Simulation summary

Within r2SCAN, thorium nitride fluoride (space group R-3m) (+1.5% equibiaxial strain in (0001)) (remark: without LO-TO splitting) is found to have a top zone-centre optical mode of 567 cm^-1.

Within PET-OMAD-S (machine-learned potential), NaZr2BiTe2 (space group R-3m) (pressurized to 4.5 GPa) (remark: doubtful: it relaxed to a cell whose proportions differ from the given one's by over 8%; without LO-TO splitting) is found to have a top zone-centre optical mode of 235 cm^-1.

Al4GaN5 (space group R-3m) was studied in r2SCAN (remark: without LO-TO splitting), where its top zone-centre optical mode equals 858 cm^-1.

Sr2Cu (space group Pnnm) was studied in r2SCAN (remark: without LO-TO splitting), where its top zone-centre optical mode equals 134 cm^-1.

Within r2SCAN, delta′-NbN (space group P63/mmc) (remark: without LO-TO splitting) is found to have a top zone-centre optical mode of 665 cm^-1.

Within r2SCAN, K2GaBiO4 (space group P2/m) (remark: without LO-TO splitting) is found to have a top zone-centre optical mode of 504 cm^-1.

Within MACE-MPA-0 (machine-learned potential), Li2TlP (space group Fm-3m) (remark: without LO-TO splitting) is found to have a top zone-centre optical mode of 271 cm^-1.

PbBrI (space group R-3m) (+2% equibiaxial strain in (0001)) was studied in LDA (remark: without LO-TO splitting), where its top zone-centre optical mode equals 135 cm^-1.

Ca4N2HCl (space group R-3m) was studied in PBEsol (remark: without LO-TO splitting), where its top zone-centre optical mode equals 806 cm^-1.

Within PBEsol, ordered Ga2Te1.5Se1.5 (space group P1) (pressurized to 2 GPa) (remark: without LO-TO splitting) is found to have a top zone-centre optical mode of 274 cm^-1.

Experiment gives TiO2 (rutile, P42/mnm) a highest zone-centre phonon of 826 cm⁻¹ (B2g, highest Raman-active mode). Within r2SCAN, fluorite titanium dioxide (remark: without LO-TO splitting) is found to have a top zone-centre optical mode of 595 cm^-1.

Within PBEsol, AuPbBi (space group F-43m) (remark: without LO-TO splitting) is found to have a top zone-centre optical mode of 87 cm^-1.

Cs2VI3F (space group Immm) was studied in r2SCAN (remark: without LO-TO splitting), where its top zone-centre optical mode equals 253 cm^-1.

Cu2HfP2 (space group P-3m1) was studied in LDA (remark: without LO-TO splitting), where its top zone-centre optical mode equals 373 cm^-1.

Ga2AlBN4 (space group P-42m) was studied in PBEsol+D3 (remark: without LO-TO splitting), where its top zone-centre optical mode equals 765 cm^-1.

YAg (space group Cmcm) was studied in AM05 (remark: without LO-TO splitting), where its top zone-centre optical mode equals 160 cm^-1.

Ca4AsSbO (space group I4mm) (+1.6% biaxial strain in the (100) plane, other dimensions held) was studied in HSE06 (remark: without LO-TO splitting), where its top zone-centre optical mode equals 364 cm^-1.

Within PET-MAD-S 1.6 (machine-learned potential), Zn2Sn2AsBiSb2 (space group C2) (remark: without LO-TO splitting) is found to have a top zone-centre optical mode of 226 cm^-1.

Measurements on unstrained AlSb (F-43m) find a highest zone-centre phonon of 319 cm⁻¹ (infrared reststrahlen reflectivity). Within PBEsol, AlSb (space group F-43m) (+1.5% shear strain between [110] and [001]) (remark: without LO-TO splitting) is found to have a top zone-centre optical mode of 314 cm^-1.

Within PET-MAD-S 1.6+D3(BJ) (machine-learned potential), Rb2CdF2Cl2 (space group I4/mmm) (pressurized to 4.5 GPa) (remark: without LO-TO splitting) is found to have a top zone-centre optical mode of 426 cm^-1.

ZrSi2C3 (space group Imm2) (uniaxial strain ∥ [010]: -1.5%) was studied in HSE06 (remark: without LO-TO splitting), where its top zone-centre optical mode equals 811 cm^-1.

Within SevenNet-l3i5 (machine-learned potential), nickel diantimonide (space group Fm-3m) (remark: without LO-TO splitting) is found to have a top zone-centre optical mode of 70 cm^-1.

Within r2SCAN, Nb5V (space group Cmmm) (remark: without LO-TO splitting) is found to have a top zone-centre optical mode of 227 cm^-1.

AgNi2VS4 (space group P-42m) was studied in r2SCAN (remark: without LO-TO splitting), where its top zone-centre optical mode equals 441 cm^-1.

PbZnSeTe (space group Cc) was studied in PET-OMAD-S (machine-learned potential) (remark: without LO-TO splitting), where its top zone-centre optical mode equals 207 cm^-1.

Within optB88-vdW, LaPtSb (space group F-43m) (remark: without LO-TO splitting) is found to have a top zone-centre optical mode of 147 cm^-1.

Within PBEsol, MgCa4O5 (space group I4/m) (remark: without LO-TO splitting) is found to have a top zone-centre optical mode of 445 cm^-1.

SrLu2S2H4 (space group I4/mmm) was studied in HSE06 (remark: without LO-TO splitting), where its top zone-centre optical mode equals 1134 cm^-1.

cubic CsHgCl3 (space group Pm-3m) was studied in SevenNet-0 (machine-learned potential) (remark: without LO-TO splitting), where its top zone-centre optical mode equals 192 cm^-1.

Experiment gives unstrained Sr2TiO4 (I4/mmm) a highest zone-centre phonon of 578 cm⁻¹ (powder, Raman). Within PBEsol, Ruddlesden-Popper strontium orthotitanate (applied [100]–[001] shear of +1.5%) (remark: without LO-TO splitting) is found to have a top zone-centre optical mode of 558 cm^-1.

Within HSE06, TiV2 (space group I4/mmm) (remark: without LO-TO splitting) is found to have a top zone-centre optical mode of 336 cm^-1.

Within LDA, zinc diphosphide (space group P-3m1) (remark: without LO-TO splitting) is found to have a top zone-centre optical mode of 372 cm^-1.